First-principles data

V-Cr compound V₄Cr (R3̄m, no. 166), -1% uniaxial strain along [0001]; r2SCAN; volume: 13 Å³ per atom
Ta₄HfC₃N (Cm, no. 8); PBEsol (remark: doubtful: two programs disagree under PBEsol); absorption index k at 589 nm: 3.672; absorption index k at 193 nm: 1.931
hafnium zirconium niobium nitride (HfZr₃NbN₅) (Imm2, no. 44), +6.75% shear strain between [001] and [010]; MS2; D(E) averaged from about 0.2 eV below to about 0.2 eV above EF: 0.364 states/eV per atom
Pb2CoNbO6 (Fm-3m); HSE06 (remark: doubtful: two programs disagree under PBEsol); theoretical direct band gap: 2.663 eV
Mo₃HfSe₂Te₆ (P3m1, no. 156); MACE-MPA-0 (machine-learned potential) (remark: doubtful: it includes the strain energy of another functional's geometry); formation energy from the elements: -0.5 eV/atom
Ge₇Si₅ (Pm, no. 6); r2SCAN (remark: doubtful); me*: 0.26 m0
fluorite-type Sn₂Pt, +4.5% shear strain between [110] and [001]; rev-vdW-DF2; theoretical band gap Eg: 0.0 eV
diplatinum silicide (I4/mmm, no. 139), +2.4% biaxial strain in the (100) plane; HSE06; volume: 16 Å³ per atom; vs experiment: unstrained Pt2Si (I4/mmm): volume 15.49 Å³/atom (diffraction)
RaAg2SiSe4 (I222); mBEEF; theoretical direct band gap: 1.447 eV
montroydite (mercury(II) oxide) (Pnma, no. 62), -1.6% biaxial strain in the (010) plane; rev-vdW-DF2; theoretical band gap Eg: 1.1 eV; vs experiment: unstrained HgO (Pnma): band gap 2.2 eV (at an unstated temperature)
lanthanum cobaltite (R3̄c, no. 167), -0.5% biaxial strain in the (0001) plane; MS2; volume: 11 Å³ per atom; vs experiment: unstrained LaCoO3 (Pm-3m): volume 11.15 Å³/atom (diffraction)
Co9B2Ge4 (I-42m), +4.5% uniaxial strain along [001]; r2SCAN; lattice parameter a: 8.570 angstrom; c lattice constant: 4.458 angstrom; crystallographic density Dx: 8.545 g/cm3; nearest-neighbor distance averaged over all atoms: 2.173 angstrom; shortest B–neighbor distance in the first coordination shell: 2.114 angstrom; longest center-to-vertex distance in the B coordination polyhedron: 2.229 angstrom